PBEsol predicts that monoclinic ZrO2 (P21/c) (+2% uniaxial strain along [001]) has a unit-cell parameter a of 5.131 angstrom, a b-axis length of 5.172 angstrom, a lattice constant c of 5.403 angstrom, a calculated density of 5.795 g/cm³, a ⟨dNN⟩ of 2.079 angstrom and a d_min(Zr–first shell) of 2.043 angstrom. As measured, ZrO2 (P21/c) has a = 5.148, b = 5.203, c = 5.316 Å (on the paper's own axes). As measured, unstrained ZrO2 (α, P21/c) has a density of 5.68 g/cm³.
PBE gives SiGe (Imm2) (-2% biaxial strain in the (001) plane) a distance from silicon to the furthest atom in its first coordination sphere of 2.429 angstrom and a strain along the (001) plane normal of 0.976 %.
r2SCAN gives O6 Pb2 Sn1 Ti1 (Pmm2, no. 25) a calculated electronic band gap of 2.71 eV.
PBE predicts that MnCuP (P-62m) has a calculated density of 6.674 g/cm³, a ⟨dNN⟩ of 2.332 angstrom, a unit-cell parameter a of 6.082 angstrom, a lattice constant c of 3.483 angstrom and a mean distance between the copper site and the 4 closest atoms of 2.318 angstrom.
PET-MAD-S 1.6 (machine-learned potential) predicts that Rb5CuSe3 (P-62m) has a volume per atom of 40.1 Å³/atom.
MACE-MPA-0 (machine-learned potential) predicts that Ga2PSb (P3m1) has a min. optical phonon freq. at Γ (imag. as negative) of 62.25 cm-1.
r2SCAN+rVV10 gives Mo1 Te4 Zr1 (P-6m2, no. 187) a calculated electronic band gap of 0.00 eV.
LDA gives Co2 Pd1 (Cmcm, no. 63) (FM) (remark: doubtful: it includes the strain energy of another functional's geometry) an E_form of 0.11 eV atom⁻¹.
PBE predicts that O10 Ta3 V1 (Pm, no. 6) (uniaxial strain ∥ [100]: +2%, transverse dimensions constant) has a strain energy Es of 3.359 meV per atom and a longitudinal stress in uniaxial tension (+) or compression (−) of 4.001 GPa.
EAM (force field) gives Mo2 W5 (I4/mmm, no. 139) (+2.4% isotropic strain within the (001) plane) a volume per atom of 16.4 Å³/atom.
PBEsol predicts that Fe3 Ni1 O4 (Pmmm, no. 47) (-1% isotropic strain within the (001) plane) has a distance from oxygen to the furthest atom in its first coordination sphere of 2.145 angstrom and a strain along the (001) plane normal of 1.532 %.
optB88-vdW predicts that WTi3Si4 (Pmm2) (remark: doubtful: it includes the strain energy of another functional's geometry) has an E_form of -0.31 eV atom⁻¹.
PBE gives cubic SrSnO3 (uniaxial strain ∥ [111]: +2%, transverse dimensions constant) a strain energy Es of 3.852 meV per atom and a longitudinal stress in uniaxial tension (+) or compression (−) of 4.701 GPa.
PBEsol gives Ga2BAs3 (P3m1) (remark: doubtful: it includes the strain energy of another functional's geometry) an E_form of -0.02 eV atom⁻¹.
PBE+D3(BJ) gives S2 Se2 V1 W1 (P3m1, no. 156) a volume per atom of 18.2 Å³/atom.
r2SCAN+rVV10 predicts that a 2D sheet of Se2 W1 has a WF of 4.44 eV.
revPBE gives O8 Si1 Ti1 Zr2 (I-4m2, no. 119) (remark: doubtful: it includes the strain energy of another functional's geometry) an E_form of -2.96 eV atom⁻¹.
r2SCAN gives ordered Nb0.75Ta0.25O2 (C222, no. 21) (-2% isotropic strain within the (100) plane) a strain energy Es of 8.144 meV per atom and an average of the two in-plane principal stresses (tension taken as positive) of -5.303 GPa.
r2SCAN gives a 2D sheet of Bi2 Sb4 Se3 Te6 (in-plane strain: +4%, biaxial) an ionisation energy of 5.51 eV.
PBE gives ordered TiGa0.5Al0.5 (Cmmm, no. 65) ([010] axis strained uniaxially by +1.5%) a min. optical phonon freq. at Γ (imag. as negative) of 132.6 cm-1.
r2SCAN gives moganite (SiO2) (C2/c) (+2% uniaxial strain along [001], other dimensions held) a me* of 0.50 mₑ. In the lab, SiO2 (amorphous) shows an electron mass of 0.5 m_e (film, tunnelling effective mass, thermally grown thin oxide, Fowler-Nordheim tunnelling).
PBE predicts that Si4 Ti1 V1 Zr2 (Pmmm, no. 47) (at p = 7.5 GPa) has a unit-cell parameter a of 3.647 angstrom, a b-axis length of 4.418 angstrom, a lattice constant c of 7.505 angstrom, a calculated density of 5.405 g/cm³, a ⟨dNN⟩ of 2.566 angstrom and a d_min(Ti–first shell) of 2.518 angstrom.
PBEsol gives ordered VSn0.5Ge0.5 (Pmmm, no. 47) a N(E) within ~0.2 eV of EF of 0.826 states/eV per atom and an average Fermi velocity of 3.541 10⁵ m/s.
PBE+D3(BJ) predicts that ZnGeN2 (P-6m2) has a N(E) within ~0.2 eV of EF of 0.403 states/eV per atom.
SevenNet-0 (machine-learned potential) gives As1 Nb1 P1 (Cm, no. 8) ([010] axis strained uniaxially by -0.75%) a strain energy Es of 0.229 meV per atom and a longitudinal stress in uniaxial tension (+) or compression (−) of -0.533 GPa.
TPSS predicts that ZrCu (Pm-3m) (+1.5% biaxial strain in the (001) plane) has a N(E) within ~0.2 eV of EF of 1.368 states/eV per atom and an average Fermi velocity of 2.975 10⁵ m/s.
PBEsol gives ordered Hf0.5Zr0.5O2 (P-4m2, no. 115) (remark: without LO-TO splitting) a maximum zone-center phonon frequency (no LO-TO splitting) of 654 cm-1.
PBE gives As4 Ge3 (P63/m, no. 176) a N(E) within ~0.4 eV of EF of 0.251 states/eV per atom.
PBE gives Cr2WMoN4 (Cm) (-2.4% biaxial strain in the (100) plane) a volume per atom of 8.9 Å³/atom.
LDA predicts that F6 Pb1 Sn1 Tl2 (P4/mmm, no. 123) has a calculated direct band gap of 0.754 eV.
MACE-MPA-0 (machine-learned potential) gives Be1 C1 Sn1 Te1 (I212121, no. 24) (remark: without LO-TO splitting) a maximum zone-center phonon frequency (no LO-TO splitting) of 693 cm-1.
PBEsol predicts that smithsonite (ZnCO3) (R-3c, no. 167) ([1-100] axis strained uniaxially by +0.5%) has a unit-cell parameter a of 4.672 angstrom, a lattice constant c of 14.85 angstrom, a calculated density of 4.466 g/cm³, a ⟨dNN⟩ of 1.452 angstrom, a d_min(Zn–first shell) of 2.098 angstrom and a distance from zinc to the furthest atom in its first coordination sphere of 2.110 angstrom. Experimentally, unstrained ZnCO3 (smithsonite, R-3c) has a = 4.653, c = 15.026 Å and a density of 4.35 g/cm³ (mean specific gravity of gem material).